Computed values

DFT (r2SCAN) gives a (111) slab of alpha-lithium oxide (16.0-Å-thick slab) (remark: doubtful: it includes the strain energy of another functional's geometry) a surface energy of 0.7 J/m2.
RPBE predicts that TiMoN (I-4m2) (under +0.8% of biaxial strain in the (001) plane) has a density of states within about 0.4 eV of the Fermi level of 0.639 states/eV per atom.
DFT-PBEsol gives SnMg3 (Cmmm) a density of states within about 0.4 eV of the Fermi level of 0.390 states/eV per atom, a shear modulus (Hill average) of 24.23 GPa, a Young's modulus (Hill average) of 61.92 GPa and a highest zone-centre vibration of the computed cell of 258.3 cm⁻¹.
HSE06@PBE predicts that a (110) slab of zinc blende aluminum phosphide (F-43m) (11.6-Å-thick slab) has an electron affinity of 4.2 eV.
HSE06+D3(BJ) predicts that Bi4SeS3I4 (Pm) has a theoretical band gap of 2.4 eV.
DFT-PBE predicts that a (11-20) slab of WTaN2 (P3m1) (6.1-Å-thick slab) (remark: doubtful: the cells may differ in a second way, such as a distortion that only some of them made, so their differences needn't come from the stated change) has a density of states within about 0.2 eV of the Fermi level of 0.348 states/eV per atom.
DFT-PBEsol predicts that a (0001) slab of Mg (magnesium) (R-3m) (5.2-Å-thick slab) has a work function of 3.8 eV. Experiment gives Mg (hcp, P63/mmc) a work function of 3.84 eV ((0001) face).
PBE+D3(BJ) gives SnGeS4 (P3m1) a shear modulus (Hill average) of 24.84 GPa, a Young's modulus (Hill average) of 61.20 GPa, an elastic constant C11 of 136.6 GPa and an elastic constant C12 of 38.22 GPa.
DFT (r2SCAN) predicts that a (11-20) slab of Zn3Mg2S5 (R3m) (7.7-Å-thick slab) (remark: doubtful: it includes the strain energy of another functional's geometry) has a surface energy of 0.6 J/m2.
DFT (LDA) predicts that a (010) slab of Cr3VB3C (Amm2) (4.4-Å-thick slab) (remark: doubtful: it includes the strain energy of another functional's geometry) has a surface energy of 4.4 J/m2.
DFT (r2SCAN) predicts that a neutral In vacancy in double perovskite Cs2AgInBr6 (Fm-3m) (40-atom cell) (remark: doubtful: the moment doesn't fit the electron count, so bands are partly filled on this k-mesh) has a theoretical widest gap near the Fermi level of 1.306 eV and a theoretical gap between filled and empty levels of 0.000 eV. Experiment gives undoped Cs2AgInBr6 (Fm-3m) an optical gap of 2.36 eV (powder, diffuse reflectance).
DFT (r2SCAN) gives neutral lithium at an interstitial site (Li_i) in SnGeSiN4 (Cc) (vs. pure elements, 28 atoms/cell) (remark: doubtful: it includes the strain energy of another functional's geometry) a formation energy of 2.1 eV.
MACE-MPA-0 (machine-learned potential) gives WGeSi (Ibam) a shear modulus (Hill average) of 163.6 GPa, a Young's modulus (Hill average) of 398.1 GPa, a Poisson's ratio (Hill average) of 0.217, a longitudinal speed of sound in a polycrystal of 6.428 km/s, a transverse speed of sound in a polycrystal of 3.866 km/s and an elastic Debye temperature of 523.4 K.
PET-OMat-S (machine-learned potential) gives VZrS2Se2 (Pm) (remark: doubtful: it includes the strain energy of another functional's geometry) a formation energy of -1.0 eV/atom.
PBEsol+D3(BJ) gives the (110) surface of beta-HgS (F-43m) (8.3 Å film) a surface energy of 0.5 J/m2.
DFT (LDA) gives lead substituting for aluminum (Pb_Al) in AlGa2InO6 (R3) (substitution level 1/4) (remark: doubtful: it includes the strain energy of another functional's geometry) a substitution energy of 7.1 eV.
DFT (r2SCAN) predicts that a (100) slab of AgO4I (I-42m) (13.0-Å-thick slab) has an electron affinity of 6.5 eV.
PBE+D3 gives neutral oxygen at an interstitial site (O_i) in Be3CS (P3m1) (biaxial ε∥ = -1.2%, (0001) plane in the ordered lattice's basis, cell size 35 atoms, μi at pure-element values) (remark: doubtful: it includes the strain energy of another functional's geometry) a formation energy of -1.8 eV.
DFT-PBEsol predicts that a (110) slab of ZnPdTi2 (P4mm) (9.0-Å-thick slab) has a work function of 4.4 eV.
PET-MAD-S 1.6 (machine-learned potential) gives Ga13C2 (R-3m) (remark: without LO-TO splitting) a highest zone-center phonon frequency of 752 cm-1.
MACE-MPA-0 (machine-learned potential) gives a neutral indium self-interstitial (In_i) in In2GeSiO7 (Cm) (vs. pure elements, 33 atoms/cell) a formation energy of 2.6 eV.
DFT-PBEsol gives a (11-20) slab of Al6NiCoRu (P3m1) (4.0-Å-thick slab) a theoretical band gap of 0.0 eV.
DFT-PBEsol gives a (11-20) slab of AlBN2 (R3m) (5.7-Å-thick slab) (remark: doubtful: the cells may differ in a second way, such as a distortion that only some of them made, so their differences needn't come from the stated change) a theoretical smallest direct gap of 2.823 eV.
DFT (r2SCAN) gives Cd2Na5As3 (I4/mmm) a lattice constant a of 4.684 Å and a lattice constant c of 21.39 Å.
DFT-PBEsol gives Pb4Zr2HfTiO12 (Amm2) an energy of mixing from Pb2ZrTiO6 and Pb2ZrHfO6 in the Pmm2 structure of 4.179 meV/atom.
SevenNet-0 (machine-learned potential) predicts that TaN (tantalum nitride) (I41md) has an elastic constant C44 of 136.8 GPa, a Poisson's ratio (Hill average) of 0.308, a longitudinal speed of sound in a polycrystal of 6.014 km/s, a transverse speed of sound in a polycrystal of 3.171 km/s and an elastic Debye temperature of 474.9 K.
DFT-PBEsol predicts that Ba3As2O8 (R-3m) has a formation energy of -2.4 eV/atom. As measured, it has a formation enthalpy of -3421 kJ/mol, or -2.727 eV/atom (298 K).
SevenNet-l3i5 (machine-learned potential) gives a (10-10) slab of TiZr2N3 (P-3m1) (10.9-Å-thick slab) a surface energy of 2.2 J/m2.
DFT-PBEsol predicts that lead substituting for aluminum (Pb_Al) in AlGaAsSb (R3m) (substitution level 1/7) has a lattice constant a of 4.220 Å, a lattice constant c of 20.56 Å, a mean distance from the doped site to its 4 nearest neighbours of 2.845 Å and a change in volume per atom of 2.790 %.
PET-OMAD-S+D3(BJ) (machine-learned potential) gives ZrHf2SSe5 (Cm) a formation energy of -1.4 eV/atom.
DFT (LDA) gives Pd2TeSeS2 (Pc) (remark: doubtful: it includes the strain energy of another functional's geometry) an energy of mixing from PdSeS and PdTeS in the Pca21 structure of 10.48 meV/atom.
DFT-PBEsol predicts that the (010) surface of Y3Ru (Pnma) (9.1 Å film) has a work function of 2.7 eV.